Calculated properties

r²SCAN predicts that tetragonal Y4MgSe5 in I4/m has an yttrium 4d occupation number per atom of 2.2, a selenium 4p occupation number per atom of 4.8 and a band center ε_4p − E_F of occupied Se states of -5.21 eV. r2SCAN+rVV10 gives Ba3SrTe4 in Cmmm an electron m* (∥ b) of 0.39 m0, an a-axis electron effective mass of 0.40 m0 and a c-axis electron effective mass of 0.40 m0. r²SCAN predicts that trigonal Mg2Pd3Al in P-3m1 has a B_0 of 125 GPa. HSE predicts that tetragonal CeRuAsH in P4/nmm has a calculated band gap E_g of 0.0 eV. r²SCAN gives tetragonal Li2Ti2Ir2GaSi in P-4m2 an unscreened Drude plasma frequency ħω_p of 2.68 eV, an energy of the lowest-lying plasmon of 0.78 eV, a transparency bandwidth above the plasmon resonance of 0.00 eV, a total solar absorptance of an opaque surface of 56 %, a visible light transmittance of a 10 nm film of 16 % and a width of the hyperbolic region of 0.00 eV. r²SCAN predicts that orthorhombic CaZnGa in Pnma has a plasma energy ħω_p of 4.02 eV, a √⟨v_F²⟩ of 5.40 ×10⁵ m/s, a ρλ of 18.0 ×10⁻¹⁶ Ω m², an ω_p,min of 3.46 eV, a Drude plasma energy (maximum over directions) of 4.71 eV and a ρ × λ (best axis) of 13.5 ×10⁻¹⁶ Ω m². r²SCAN predicts that monoclinic Ca2NiSi2 in C2/m (remark: metallic, and in good metals electrons carry most of the heat) has a B/G ratio of 1.87, a compressional wave velocity of 5.96 km s⁻¹, a speed of sound (transverse waves) of 3.33 km s⁻¹, a Debye velocity of 3.71 km s⁻¹, a characteristic Debye temperature Θ of 401 K and a minimal lattice thermal conductivity (k_min) of 0.93 W/(m·K). r²SCAN predicts that Pt3In in P63/mmc has a Pt 5d partial density of states at the Fermi level per eV per Pt atom of 1.00, an In 5s partial density of states at the Fermi level per eV per In atom of 0.030 and an In 5p partial density of states at the Fermi level per eV per In atom of 0.12. r²SCAN gives cubic ytterbium titanate (Yb2Ti2O7) in Fd-3m an ytterbium site moment of 0.90 μ_B. As measured, Yb2Ti2O7 (Fd-3m) has an ordered moment of 0.95 μB (for Yb, at 0.06 K, by neutron diffraction, on a powder). r2SCAN+rVV10 predicts that Ba2CeBe2As4 in C2/m has an effective mass of holes in the c direction of 0.63 m0, a hole eff. mass (b direction) of 0.85 m0 and a hole effective mass along a* of 2.3 m0. HSE predicts that Ca6AuN3Br2 in P-3m1 has a calculated lowest direct bandgap of 1.60 eV, a calculated energy gap including spin-orbit interaction of 1.49 eV and a calculated direct gap E_g,dir with spin-orbit coupling included of 1.49 eV. r2SCAN+rVV10 gives monoclinic Rb2KPbCl6 in P2_1/c a K quadrupolar coupling magnitude of 0.879 MHz, a highest ν_NQR(K) of 0.444 MHz, a main component V_zz of the EFG tensor at Pb of 2.58 ×10²¹ V/m² and an asymmetry parameter of the electric field gradient at Pb of 0.72. r²SCAN predicts that cubic HfNi2Zn in Fm-3m has a hafnium 5d occupation number per atom of 3.4, a band center ε_5d − E_F of occupied Hf states of -2.87 eV, a nickel 3d occupation number per atom of 8.9, a band center ε_3d − E_F of occupied Ni states of -2.16 eV, a zinc 3d occupation number per atom of 9.9 and a band center ε_3d − E_F of occupied Zn states of -7.22 eV. HSE predicts that tetragonal CoMnCrO4 in P4_122 has a calculated lowest direct bandgap of 3.32 eV. r2SCAN+rVV10 gives orthorhombic GdTeI in Pmmn an average electron effective mass of 1.80 m0. r²SCAN gives monoclinic La2AlSn in P2_1/m a shortest Al–Sn distance of 2.80 Å and a shortest La–Al distance of 3.31 Å. r²SCAN gives tetragonal SrMg2ZnSn in I4mm a mean Bader charge on strontium atoms of 1.37 e, a mean Bader charge on magnesium atoms of 1.34 e, a mean Bader charge on zinc atoms of -1.79 e and a mean Bader charge on tin atoms of -2.25 e. r²SCAN predicts that Gd2MnN3 in Immm has a hole eff. mass (b direction) of 0.73 m0, a hole effective mass along a of 0.89 m0 and an effective mass of holes in the c direction of 2.5 m0. r2SCAN+rVV10 gives Rb2CePaS4 in P2/m a mean atomic volume of 29 Å^3/atom. r²SCAN predicts that BaCdP2O7 in P-1 has a B/G ratio of 2.49, a compressional wave velocity of 4.89 km s⁻¹, a speed of sound (transverse waves) of 2.50 km s⁻¹, a Debye velocity of 2.80 km s⁻¹, a characteristic Debye temperature Θ of 350 K and a minimal lattice thermal conductivity (k_min) of 0.97 W/(m·K). r²SCAN predicts that monoclinic V4W2Ga3C3 in C2/c has a V 3d partial density of states at the Fermi level per eV per V atom of 1.02, a W 5d partial density of states at the Fermi level per eV per W atom of 0.57, a Ga 4s partial density of states at the Fermi level per eV per Ga atom of 0.009, a Ga 4p partial density of states at the Fermi level per eV per Ga atom of 0.097 and a C 2p partial density of states at the Fermi level per eV per C atom of 0.044. r²SCAN predicts that rhombohedral Ca2Ni6SiC in R-3m has a shortest Ni–C distance of 1.89 Å, a shortest Ni–Si distance of 2.33 Å and a shortest Ca–Ni distance of 2.85 Å. r²SCAN gives orthorhombic Al2SnO4 in Ama2 an electron density-of-states effective mass of 1.7 m0, an effective conduction band density of states (300 K) of 5.5e+19 cm^-3, an energy separation between the two lowest conduction bands of 0.85 eV, a m_h of 2.8 m0, an effective hole mass for density of states calculations of 5.5 m0 and an effective DOS N_v (T = 300 K) of 3.2e+20 cm^-3. r²SCAN gives tetragonal CrFe2Rh in I-4m2 a magnetization M of 0.8 Bohr magnetons per atom. r²SCAN predicts that tetragonal LaRh2GaGe in I4mm has a second-order elastic constant C11 of 203 GPa, a second-order elastic constant C12 of 96.9 GPa, a second-order elastic constant C13 of 80.3 GPa, a second-order elastic constant C33 of 161 GPa, a second-order elastic constant C44 of 66.7 GPa and a second-order elastic constant C66 of 84.9 GPa. r²SCAN gives Y2GaAl2 in C2/m an average atomic basin volume of yttrium from Bader analysis of 17.9 Å3, an average atomic basin volume of gallium from Bader analysis of 28.9 Å3 and an average atomic basin volume of aluminum from Bader analysis of 23.4 Å3. r2SCAN+U gives triclinic Y4NiMn3O12 in P-1 a net magnetization of 0.68 T. r²SCAN gives orthorhombic Fe2NiRh in Cmmm an abs. cross section per particle volume (small sphere in water, 400–700 nm) of 11 μm²/μm³ and an abs. cross section per particle volume (small sphere in water, 700–1350 nm) of 4.8 μm²/μm³. r2SCAN+rVV10 gives BaGaAs in P3m1 a calculated lowest direct bandgap of 0.82 eV. r²SCAN gives rhombohedral Ba2LaMg9 in R-3m a mean Bader charge on barium atoms of 0.91 e, a mean Bader charge on lanthanum atoms of 1.14 e and a mean Bader charge on magnesium atoms of -0.33 e. r2SCAN+U predicts that rhombohedral Na3PuBr6 in R3 has a magnetization M of 0.5 Bohr magnetons per atom. r2SCAN+rVV10 gives triclinic GaS2 in P-1 a pressure derivative of the band gap of 15.5 meV/GPa, a calculated ∂E_g/∂(ln V) of -0.30 eV, a calculated volume deformation potential of the minimum direct band gap of -0.98 eV and a K of 19.2 GPa.